Computed values

MoS2, two-dimensional (2D) nanosheet, -0.8% in-plane biaxial strain
functional: HSE06
calculated smallest valence-to-conduction band gap at the same k-point: 2.435 eV

tetragonal ordered Mg0.5Zn0.5F2 (I41/amd)
functional: PBE+D3
calculated smallest valence-to-conduction band gap at the same k-point: 4.636 eV

Na2CdSe2 (Ibam)
functional: PBE0@PBE
calculated smallest valence-to-conduction band gap at the same k-point: 2.796 eV

monoclinic VTaO5 (P21/m)
functional: WC
calculated smallest valence-to-conduction band gap at the same k-point: 1.619 eV

monoclinic ordered Mg0.5Zn0.5O (Cm), ε_[100] = -1%, uniaxial
functional: PBEsol
calculated smallest valence-to-conduction band gap at the same k-point: 1.870 eV
expt.: Mg0.5Zn0.5O (alloy, P63mc): band gap = 4.5 eV (film)

hexagonal Cs2S (P63/mmc), lattice parameters set to Cs2Se values
functional: PBE+D3
calculated smallest valence-to-conduction band gap at the same k-point: 1.681 eV

ZrAsBr, two-dimensional (2D) nanosheet, +4% in-plane biaxial strain
functional: GLLB-SC
calculated smallest valence-to-conduction band gap at the same k-point: 3.270 eV

monoclinic PdHfSe4 (P2/m), lattice parameters set to HfPdTe4 values
functional: LAK
remark: doubtful: the gap is so narrow that the bands may be crossed or inverted
calculated smallest valence-to-conduction band gap at the same k-point: 0.380 eV

tetragonal ordered Ge0.25Si0.75 (P-4m2)
functional: GW (G₀W₀@PBE)
calculated smallest valence-to-conduction band gap at the same k-point: 1.155 eV

LiNbO3 (Cc), at 12 GPa
functional: PBE0@PBE
calculated smallest valence-to-conduction band gap at the same k-point: 6.401 eV
expt.: LiNbO3 (R3c) at ambient pressure: smallest direct gap = 4.12 eV (optical absorption)

K5NaSe3 (P-62m)
functional: GLLB-SC
calculated smallest valence-to-conduction band gap at the same k-point: 4.220 eV

tetragonal BiKF6 (P42/mcm), under 4 GPa pressure
functional: HSE06@PBE
calculated smallest valence-to-conduction band gap at the same k-point: 5.276 eV

Ga4P2AsSb (Pmm2)
functional: PBEsol
calculated smallest valence-to-conduction band gap at the same k-point: 0.358 eV

MgScLuO4 (I4mm)
functional: PBE
calculated smallest valence-to-conduction band gap at the same k-point: 3.078 eV

monoclinic ordered PtS1.25Se0.75 (Cm)
functional: revPBE
calculated smallest valence-to-conduction band gap at the same k-point: 1.029 eV

K3TaNb2O9 (Cmmm)
functional: PBE
calculated smallest valence-to-conduction band gap at the same k-point: 2.034 eV

trigonal CeSrO3 (P3m1), +1.6% biaxial strain parallel to (0001)
functional: PBE+D3
calculated smallest valence-to-conduction band gap at the same k-point: 1.846 eV

zinc-blende AlAs (F-43m)
functional: PBE
calculated smallest valence-to-conduction band gap at the same k-point: 1.987 eV
expt.: smallest direct gap = 3.13 eV (Γ point)

matlockite (PbFCl) (P4/nmm), -3% biaxial strain parallel to (001)
functional: WC
calculated smallest valence-to-conduction band gap at the same k-point: 3.329 eV
expt.: unstrained PbFCl (P4/nmm): band gap = 5.2 eV (single crystal, reflection spectroscopy)

trigonal ordered Cd0.5Zn0.5O (P3m1), uniaxial ε_[0001] = -3%, ε_⊥ = 0
functional: HSE06
calculated smallest valence-to-conduction band gap at the same k-point: 1.226 eV

orthorhombic GeSnO3 (Amm2)
functional: HSEsol
calculated smallest valence-to-conduction band gap at the same k-point: 3.463 eV

trigonal ordered Mg0.5Cd0.5S0.5Se0.5 (P3m1)
functional: GLLB-SC
calculated smallest valence-to-conduction band gap at the same k-point: 3.247 eV

orthorhombic VNb2TaO10 (Amm2), +2% (100) biaxial strain, out-of-plane dimension fixed
functional: PBE
calculated smallest valence-to-conduction band gap at the same k-point: 1.676 eV

trigonal ScLaO3 (P3m1), under 4.5 GPa pressure
functional: GW (G₀W₀@PBE)
calculated smallest valence-to-conduction band gap at the same k-point: 5.693 eV
expt.: ScLaO3 (Pnma) at ambient pressure: band gap = 6.0 eV (onset of optical conductivity)